DFT results

lithium niobate-type MgTiO3 by rigid-ion Morse (force field) (remark: without LO-TO splitting) → top optical phonon 822 cm-1; vs measured: MgTiO3 (R-3): highest zone-centre phonon 714 cm⁻¹ (powder, 293 K, Raman spectroscopy)
Mg4Sb2O [I4/mmm, no. 139], in the Mg4Bi2O lattice by HSE (remark: without LO-TO splitting) → top optical phonon 360 cm-1
ScCo2Al [Fm-3m, no. 225], in the ScCo2Sn lattice by PET-OMat-S (machine-learned potential) (remark: without LO-TO splitting) → top optical phonon 255 cm-1
PbSnSSe [R3m, no. 160], -0.8% uniaxial deformation along [1-100] by CHGNet 0.3.0 (machine-learned potential) (remark: doubtful: the cells may differ in a second way, such as a distortion that only some of them made, so their differences needn't come from the stated change; without LO-TO splitting) → top optical phonon 161 cm-1
Sn3Se2 [I4/mmm, no. 139] by rVV10 (remark: without LO-TO splitting) → top optical phonon 124 cm-1
Sr2PtH4 [I4/mmm, no. 139], ε_biax = +2% in the (001) plane by vdW-DF3-opt1 (remark: without LO-TO splitting) → top optical phonon 1992 cm-1
monoclinic BaBiO3 [C2/m, no. 12] by r²SCAN (remark: without LO-TO splitting) → top optical phonon 515 cm-1; vs measured: highest zone-centre phonon 565 cm⁻¹ (breathing-distorted perovskite, Raman scattering)
blue gold (AuIn2), ε_biax = -0.5% in the (110) plane by DFT-LDA (remark: without LO-TO splitting) → top optical phonon 142 cm-1
Na2HgSiS3Te [Cm], on the lattice of Ag2HgSiS3Te by r²SCAN (remark: without LO-TO splitting) → top optical phonon 546 cm-1
MnIr2Al [Fm-3m], on the lattice of MnCo2Al by HSE (remark: without LO-TO splitting) → top optical phonon 327 cm-1
TiCo5 [P-62m, no. 189] by EAM (force field) (remark: without LO-TO splitting) → top optical phonon 329 cm-1
BiNbO4 [Cmc21] by SevenNet-0 (machine-learned potential) (remark: without LO-TO splitting) → top optical phonon 823 cm-1; vs measured: BiNbO4 (Pnna): highest zone-centre phonon 894 cm⁻¹ (powder, Raman scattering at room temperature)
KGdPo2 [P63/mmc] by GGA-PBEsol (remark: without LO-TO splitting) → top optical phonon 142 cm-1
VCu3 [Pm-3m, no. 221] by optB88-vdW (remark: without LO-TO splitting) → top optical phonon 244 cm-1
VB2 [R-3m, no. 166], -1.6% uniaxial deformation along [0001] by r²SCAN (remark: without LO-TO splitting) → top optical phonon 983 cm-1
Nb2Zr4B3C [C2, no. 5] by r²SCAN (remark: without LO-TO splitting) → top optical phonon 619 cm-1